Computed values

LaGdPt2Bi2 in P-4m2 / HSE06 / largest local spin magnetic moment μ_spin 6.923 Bohr magnetons
mattagamite (CoTe2), (0 1 0) surface plane, 15.7 Å film / PBE (remark: doubtful) / largest local spin magnetic moment μ_spin 0.002 Bohr magnetons
rokühnite (H4FeO2Cl2) / PBE / largest local spin magnetic moment μ_spin 3.349 Bohr magnetons
willemite-II Si3N4, gallium dopant on a silicon site, 1 in 12 / PBE / largest local spin magnetic moment μ_spin 0.071 Bohr magnetons
NiTiTa2O8 in Imm2 / PBEsol+U / largest local spin magnetic moment μ_spin 1.763 Bohr magnetons
In1 Sb1 in P3m1, neutral antisite indium on the antimony sublattice, 36-atom cell / HSE06 / largest local spin magnetic moment μ_spin 0.000 Bohr magnetons
CdCl2-type CoCl2, 2D form, 1 layer / vdW-DF-cx / largest local spin magnetic moment μ_spin 2.459 Bohr magnetons
cubic MnZrF6 / optB88-vdW / largest local spin magnetic moment μ_spin 4.621 Bohr magnetons
Ge1 Mg2 O4 in Fd-3m, neutral germanium vacancy, 28-atom cell / BLYP+D3 (remark: doubtful: the cell, or its vacuum, may be too small for this result) / largest local spin magnetic moment μ_spin 0.829 Bohr magnetons
Fe1 K1 Se2 in C2/c / r2SCAN / largest local spin magnetic moment μ_spin 3.335 Bohr magnetons; vs observed: ordered moment = 3 μB (for Fe, moment perpendicular to chain)
Mn1 O6 V2 in C2/m / PBEsol+U / largest local spin magnetic moment μ_spin 4.499 Bohr magnetons
delafossite AgCrO2 in R-3m, (10-10) surface, 4.4 Å film / PBE (remark: not the ground state) / largest local spin magnetic moment μ_spin 3.384 Bohr magnetons
Br7 Cl1 Li6 V1 in I4mm / LDA / largest local spin magnetic moment μ_spin 2.551 Bohr magnetons / E_mix (ref. Li6VCl8 and Li6VBr8, both Fm-3m) 4.208 meV per atom
karelianite (V2O3) / PBEsol / largest local spin magnetic moment μ_spin 0.821 Bohr magnetons; vs observed: ordered moment = 1.2 μB (for V)
CsAlO2 in Fd-3m, N substituting for O, 1 in 16 / LDA (remark: doubtful) / largest local spin magnetic moment μ_spin 0.256 Bohr magnetons
Co1 In2 N2 Ti5 in I4/mmm / HSE06 (remark: not the ground state) / largest local spin magnetic moment μ_spin 1.559 Bohr magnetons
brucite-type H2FeO2, 2D form, 2 layers / LDA+U (remark: doubtful: the run may have ended in a false, metastable or unconverged electronic or spin state) / largest local spin magnetic moment μ_spin 3.520 Bohr magnetons
α-NaFeO2 in R-3m / HSE06 (remark: not the ground state) / largest local spin magnetic moment μ_spin 4.080 Bohr magnetons; vs observed: NaFeO2 (β, Pna21): ordered moment = 4.2 μB (for Fe, 290 K)
Cr1 H2 O2 in Cmc21 / r2SCAN (remark: not the ground state) / largest local spin magnetic moment μ_spin 3.036 Bohr magnetons
MnBi2Te4 in R-3m / PBE+D3(BJ) / largest local spin magnetic moment μ_spin 4.061 Bohr magnetons; vs observed: ordered moment = 4.04 μB (for Mn, 10 K, neutron powder diffraction)
antiperovskite Ca3PbO, manganese dopant on a lead site, 1 in 8 / HSEsol / largest local spin magnetic moment μ_spin 4.149 Bohr magnetons
Co1 Fe1 Si2(1 0 0) surface in P21, 4.4 Å film / LDA / largest local spin magnetic moment μ_spin 1.842 Bohr magnetons
Ni2O3 in R-3c, (0001) surface, 4.4 Å film / PBE / largest local spin magnetic moment μ_spin 1.248 Bohr magnetons
Mn1 Rb2 S2 in Ibam / r2SCAN (remark: not the ground state) / largest local spin magnetic moment μ_spin 4.220 Bohr magnetons
Bi1 Cl1 O4 Sc2 in P4/mmm, neutral chlorine vacancy, 32-atom cell / PBEsol / largest local spin magnetic moment μ_spin 0.170 Bohr magnetons
Li1 Mn1 S2(11-20) surface in R-3m, 7.0 Å film / PBE (remark: not the ground state) / largest local spin magnetic moment μ_spin 3.901 Bohr magnetons
sinoite (Si2N2O), aluminum dopant on a silicon site, 1 in 12 / r2SCAN / largest local spin magnetic moment μ_spin 0.121 Bohr magnetons
rhombohedral CrCl3, 2D form, 2 layers / HSE06 / largest local spin magnetic moment μ_spin 2.760 Bohr magnetons
Hf1 O8 Ti1 V2, 2D form / LDA / largest local spin magnetic moment μ_spin 0.856 Bohr magnetons
Ge2 N8 Si1 Sn3 in Pm, neutral germanium vacancy (site 2 of 2), 28-atom cell / PBEsol (remark: doubtful) / largest local spin magnetic moment μ_spin 0.727 Bohr magnetons
Li2MnO2 in P-3m1, (0001) surface, 10.5 Å film / PBE / largest local spin magnetic moment μ_spin 4.374 Bohr magnetons
Cd1 Fe2 O4 in I41/amd / LDA / largest local spin magnetic moment μ_spin 3.570 Bohr magnetons